At the r2SCAN+rVV10 level, Sr2ZnP2 (Ibam, No. 72) shows an incompressibility of 56 GPa.
At the r2SCAN level, YTi2Ge2 (I4/mmm, No. 139) shows a plasma energy of 3.08 eV, an rms Fermi velocity ⟨v_F²⟩^(1/2) of 4.66 ×10⁵ m/s, a ρλ of 24.5 ×10⁻¹⁶ Ω m², a min. plasma freq. of 2.54 eV, a maximum Drude plasma frequency of 3.32 eV and a resistivity–mean free path product along the best axis of 21.3 ×10⁻¹⁶ Ω m².
At the r2SCAN level, Sc4AsTe3 (Cmmm) shows a perceptual lightness L* of 59, a CIE a* of -1, a CIELAB b* of 2 and a chroma C* of 2.
At the r2SCAN level, Y4Ni2C5 (Pmm2, No. 25) shows an electric field gradient Vzz at Ni of 4.78 ×10²¹ V/m², an EFG asymmetry (Ni) of 0.48, a size of the Ni NMR quadrupolar coupling CQ of 18.7 MHz and a highest zero-field quadrupole resonance frequency of the Ni nuclei of 9.71 MHz.
According to r2SCAN, Mg2Pd3 (P4/mmm, No. 123) has a number of 4d electrons per palladium atom in filled states of 9.6 and an occupied Pd 4d band centre relative to EF of -2.89 eV.
At the r2SCAN+rVV10 level, CdZnTeSe (R3m) shows a ⟨V_Bader⟩(Cd) of 22.7 Å^3, a ⟨V_Bader⟩(Zn) of 16.3 Å^3, a ⟨V_Bader⟩(Te) of 40.8 Å^3 and a ⟨V_Bader⟩(Se) of 33.2 Å^3.
At the r2SCAN level, ZrOsAs (P-62m, No. 189) shows a reflectivity at 450 nm of 52 %, a reflectivity at 550 nm of 51 %, a reflectivity at 633 nm of 51 % and a reflectivity at 650 nm of 51 %.
According to r2SCAN, Nb2V4Co3N3 (C2/c, No. 15) has a calculated band-gap energy of 0.00 eV.
At the r2SCAN+rVV10 level, KCl (potassium chloride) shows a mean atomic volume of 30.3 A^3/atom. When it is measured, the volume is 30.94 Å³/atom (diffraction).
At the r2SCAN level, Ag2RuF6 (P4/mnc, No. 128) shows an energy separation to the next valence band of the same spin of 0.57 eV.
At the r2SCAN level, RbNaOsF6 (P312) shows a ⟨V_Bader⟩(Rb) of 27.3 Å^3, a ⟨V_Bader⟩(Na) of 8.3 Å^3, a ⟨V_Bader⟩(Os) of 12.3 Å^3 and a ⟨V_Bader⟩(F) of 16.9 Å^3.
According to r2SCAN+U+rVV10 shifted to the HSE06 gap, MnSnI4 (C2/m, No. 12) has a calculated optical absorption onset relative to Eg of 0.23 eV, a direct absorption onset at α = 10 μm⁻¹ of 3.22 eV, a direct contribution to the absorption coefficient at 589 nm of 0.00 per μm and a photovoltaic efficiency limit of a 0.5 μm film from direct optical transitions of 5.6 %.
According to r2SCAN+rVV10, NaLiNbBr6 (P-31c, No. 163) has a Nb magnetic moment of 0.70 μB.
At the r2SCAN level, FeNi3Pd6 (P21/m, No. 11) shows an electric field gradient Vzz at Fe of -0.61 ×10²¹ V/m² and an EFG asymmetry (Fe) of 0.59.
According to r2SCAN, LiTaO3 (lithium tantalate) (C2/m, No. 12) has a calculated Eg^dir of 4.18 eV and a calculated band gap in the presence of spin-orbit coupling of 4.10 eV. In experiments on LiTaO3 (R3c), the smallest direct gap is 4.9 eV (298 K) and the band gap is 4.7 eV.
At the r2SCAN level, Sc3IrC4 (C2/m, No. 12) shows an imaginary dielectric function ε2 (interband only) at 3 eV of 12 and an imaginary dielectric function ε2 (interband only) at 5 eV of 8.0.